First-principles data

half-Heusler HfPdSn was studied in PET-OMAD-S (machine-learned potential), where its polycrystalline longitudinal elastic wave velocity v_l equals 4.353 km s⁻¹, its polycrystalline shear wave velocity equals 2.193 km s⁻¹ and its Debye temperature from elastic constants equals 266.9 K.
ScAlN2 (space group P4/nmm) (+0.8% biaxial strain in the (001) plane) was studied in DFT-PBEsol, where its shear modulus (VRH average) equals 166.8 GPa, its Hill-averaged Young's modulus equals 396.8 GPa, its C11 equals 426.0 GPa, its C12 equals 41.78 GPa and its C13 equals 138.3 GPa.
rhombohedral Sb was studied in DFT-r2SCAN (remark: doubtful), where its density of electronic states g(E) within roughly 0.2 eV on either side of the Fermi level equals 0.085 states/eV per atom.
B19 IrMo (space group Pmma, #51) was studied in DFT-r2SCAN, where its density of electronic states g(E) within roughly 0.2 eV on either side of the Fermi level equals 0.662 states/eV per atom and its average v_F equals 5.857 10⁵ m/s.
D022 Al3Nb was studied in WC, where its density of electronic states g(E) within roughly 0.2 eV on either side of the Fermi level equals 0.132 states/eV per atom.
cubic BAs (space group F-43m) (+0.75% biaxial strain in the (001) plane) was studied in DFT-PBEsol, where its mean atomic volume equals 13.7 Å3/atom. Measurements on unstrained BAs (F-43m) find a volume of 13.63 Å³/atom (diffraction).
zinc-blende MgSe (space group F-43m) was studied in PET-OMAD-S (machine-learned potential), where its ΔE_f equals -1.21 eV per atom. In experiments on MgSe (phase not stated), the formation enthalpy is -65.2 kcal/mol (298 K).
Within DFT-HSE06, AlBNAs (space group R3m) (-3% uniaxial strain along [0001], other dimensions held) is found to have a theoretical lowest direct bandgap of 1.775 eV.